PET-OMAD-S+D3(BJ) (machine-learned potential) gives Al3GaTe2SeS (P3m1, No. 156) a bulk elastic modulus of 33 GPa.
PET-OMAD-S (machine-learned potential) predicts that Ta2Nb2C3(11-20) (R3m, No. 160) (7.8 Å film) has a γ_surf of 3.4 J m⁻².
PET-OMAD-S (machine-learned potential) predicts that substitutional Se on the Te site (Se_Te) in Mg3Ag2Te4 (P-43m, No. 215) (1 in 16) has a ΔE_sub of -0.5 eV.
DFT-PBE predicts that Mg4SeTe3(010) (Cm, No. 8) (4.5 Å film) has an E_vac − E_VBM of 6.0 eV.
DFT (LDA) predicts that Al2NP(11-20) (R-3m, No. 166) (9.4 Å film) has a workfunction of 4.9 eV.
DFT-PBE predicts that In3P2Sb (C222, No. 21) has a formation energy from the elements of -0.2 eV atom⁻¹.
DFT-PBE gives the (11-20) surface of KNbS2 (P63/mmc) (6.8 Å film) a CBM depth below vacuum of 2.0 eV.
PET-OMat-S (machine-learned potential) gives neutral antisite Cu on the Al sublattice (Cu_Al) (next to 11 Al and 1 Cu) in CuAl7 (Cmmm, No. 65) (32-atom cell, Cu-rich) an E_form of -0.3 eV.
DFT (LDA) gives substitutional Sb on the Ge site (Sb_Ge) (next to 1 Si and 3 Sn) in Sn2SiGe3 (P3m1, No. 156) (1 in 12) a density of states N(E) averaged over approximately EF ± 0.4 eV of 0.146 states/eV per atom.
PET-OMat-S (machine-learned potential) predicts that RhCo (P-6m2, No. 187) (remark: without LO-TO splitting) has an ω_max(Γ) of 256 1/cm.
optB88-vdW predicts that W2SSe3 (P-6m2, No. 187) has a calculated widest gap in the density of states around EF of 0.560 eV and a calculated E_LUMO − E_HOMO of 0.560 eV.
Experiment gives MoIr (Pmma) a band gap of 0 eV (a metal, no gap). r2SCAN+rVV10 gives MoIr (R-3m, No. 166) a calculated VBM–CBM gap of 0.0 eV.
DFT-PBEsol gives a (100) film of PdNiGe2 (about 9 Å thick (on the ordered crystal's own axes), with Co for the outermost Ni) an average distance from each atom to its closest neighbor of 2.356 Å, a geometric thickness (center to center of the outermost atoms) of 6.946 Å and a distance from a substituted site to the nearest host atom in the film of 2.261 Å.
DFT-PBEsol predicts that In2GaAs3(100) (I-4m2, No. 119) (6.3 Å film) has an average distance from each atom to its closest neighbor of 2.552 Å, a film thickness t from the outermost nuclear positions of 4.819 Å and a minimum nearest-neighbour distance of 2.458 Å.
DFT-PBE gives substitutional P on the Ge site (P_Ge) in Si4GeC3 (P-43m, No. 215) (1 in 4) a density of states N(E) averaged over approximately EF ± 0.4 eV of 0.050 states/eV per atom.
DFT-PBEsol predicts that ZrCuSiAs(100) (P4/nmm, No. 129) (5.5 Å film) has a workfunction of 4.6 eV.
In the lab, Li2Sn5 (P4/mbm) shows a volume of 23.56 Å³/atom (diffraction). PET-OMat-S (machine-learned potential) predicts that Li2Sn5 (P4/mbm, No. 127) has a mean atomic volume of 24 Å3/atom.
PBE+D3(BJ) gives a sheet of indium(II) sulfide an E_vac − E_VBM of 6.4 eV.
DFT-r2SCAN predicts that Hg substituting for Al in ScAlN2 (R-3m) (1 in 8) has a ΔE_sub of 8.0 eV.
DFT (LDA) gives a neutral Se-on-W antisite in WMoSe4 (P-6m2) (24-atom cell, from the pure elements) (remark: doubtful: it includes the strain energy of another functional's geometry) an E_form of 4.6 eV.
AM05 gives the (100) surface of Ca2CuO2Cl2 (I4/mmm) (7.6 Å film) a density of states N(E) averaged over approximately EF ± 0.2 eV of 0.323 states/eV per atom.
DFT-PBE predicts that Cu substituting for Fe in L12 Ni3Fe (Pm-3m) (1 in 8) has a lattice parameter along the a axis of 3.542 Å, an average bond length at the dopant site (12 nearest neighbors) of 2.522 Å and a volumetric strain based on volume per atom of -0.185 %.
DFT-PBE predicts that the (110) surface of Sc3InAlN5 (I4mm) (4.5 Å film) has an E_vac − E_VBM of 3.8 eV.
DFT-PBE predicts that Nb2V2CN3 (P1, No. 1) has a density of states N(E) averaged over approximately EF ± 0.4 eV of 0.505 states/eV per atom.